formula, space group, system, method, remark, result, measured
Hf1 O8 Ti3, Pm, "+2% equibiaxial strain in (001), other strain components zero", PET-OMAD-S (machine-learned potential), -, elastic strain energy 7.584 meV atom⁻¹; average in-plane stress (σxx + σyy)/2 (tensile > 0) 3.943 GPa, -
S2 W1, -, "isolated sheet, in-plane εxx = εyy = +3%", DFT-HSE06, -, E_vac − E_VBM 6.0 eV, -
Ga1 In2, P-62m, -, rSCAN, doubtful, density of states within about 0.2 eV of the Fermi energy 0.383 states/eV per atom, -
Mo1 S2 Se2 W1, P-6m2, -, PBE+D3(BJ), -, conduction-band effective mass 0.50 m_0, -
Cd1 Pd1 Pt1 Sb1, P3m1, -, DFT-PBE, -, density of states within about 0.2 eV of the Fermi energy 0.456 states/eV per atom; mean magnitude of the group velocity on the Fermi surface 7.926 10⁵ m/s, -
Fe1 Mn1 O6 Sr2, P4/mmm, [110]–[001] shear strain: +0.75%, DFT-PBEsol, -, calculated band gap Eg 0.0 eV, -
Cd2SbBr, P3m1, -, r2SCAN+rVV10, -, density of states within about 0.4 eV of the Fermi energy 0.210 states/eV per atom, -
MoNb2CN2, P-6m2, -, DFT-PBEsol, -, atomic volume 11 Å³/atom, -
chalcopyrite CdSnSb2, -, "(001) biaxial strain, ε = -0.75%", DFT-r2SCAN, -, lattice strain Δd/d0 of the (001) planes 0.906 %, -
Cd2 S3 Zn1, Imm2, -, Stillinger-Weber (force field), -, bulk modulus 65 GPa, -
NaHZnP2O7, P-1, -3% uniaxial strain along [100], DFT-PBE, -, "elastic strain energy 2.236 meV atom⁻¹; σ (uniaxial, tension positive) -2.047 GPa", -
Al1 Au1 Ga1, F-43m, "(001) biaxial strain, ε = +4.5%", DFT-PBEsol, -, atomic volume 19 Å³/atom, -
Al1 In4 P5, R3m, -, r2SCAN+D3(BJ), -, calculated smallest valence-to-conduction band gap at the same k-point 1.458 eV, "Al0.2In0.8P (P63mc): band gap = 1.8 eV (nanostructure, 300 K, broad cathodoluminescence peak assigned to the shell)"
ZrFe6Ge6, P6/mmm, spins alternating (0001) planes, DFT (LDA), -, density of states within about 0.4 eV of the Fermi energy 0.848 states/eV per atom; maximum local spin moment 1.847 μB, "ZrFe6Ge6 (P6/mmm): ordered moment = 1.96 μB (for Fe, 2 K, powder neutron diffraction)"
WAlN2, P3m1, +1.2% biaxial strain in the (0001) plane, DFT-PBEsol, -, calculated band gap Eg 0.0 eV, -
WC-type VN, P-6m2, -, DFT-PBE, -, mean magnitude of the group velocity on the Fermi surface 2.496 10⁵ m/s, -
In2 O3, R-3m, -, DFT-PBEsol, -, atomic volume 28 Å³/atom, In2 O3 (R-3c): volume = 12.61 Å³/atom (diffraction)
I1 Na1 Si1 Sr2, P4mm, uniaxially strained by +2% along [001], PET-OMat-S (machine-learned potential), -, atomic volume 45 Å³/atom, -
Al1 Fe2 O4, Imma, at the lattice parameters of V2AlO4, DFT-r2SCAN, -, density of states within about 0.4 eV of the Fermi energy 0.334 states/eV per atom; spin polarization ratio near the Fermi energy -99.96 %; maximum local spin moment 3.974 μB, -
cerussite (PbCO3), Pnma, "(001) biaxial strain, ε = +1%", DFT-PBE, -, lattice parameter a 6.345 Å; cell length b 5.289 Å; c lattice constant 8.476 Å; theoretical density 6.239 g/cm^3; average nearest-neighbor distance ⟨dNN⟩ 1.560 Å; minimum first-shell coordination distance d_min of Pb 2.590 Å, "PbCO3 (Pnma): a = 6.141, b = 5.179, c = 8.492 Å (diffraction, on the paper's own axes); unstrained PbCO3 (cerussite, Pnma): density = 6.6 g/cm³ (298 K)"
Ni1 Ru3, Cmc2_1, uniaxially strained by -1% along [001], PET-OMat-S (machine-learned potential), -, atomic volume 13 Å³/atom, -
zinc-blende InSb, F-43m, +2% uniaxial strain along [001], DFT-PBE, -, atomic volume 36 Å³/atom, unstrained InSb (F-43m): volume = 33.98 Å³/atom (diffraction)
clausthalite (PbSe), -, -, DFT-r2SCAN, -, conduction-band effective mass 0.15 m_0, electron mass = 0.07 m_e (300 K)
TaTiN2, Imm2, -, MACE-MPA-0 (machine-learned potential), without LO-TO splitting, ω_max(Γ) 572 1/cm, -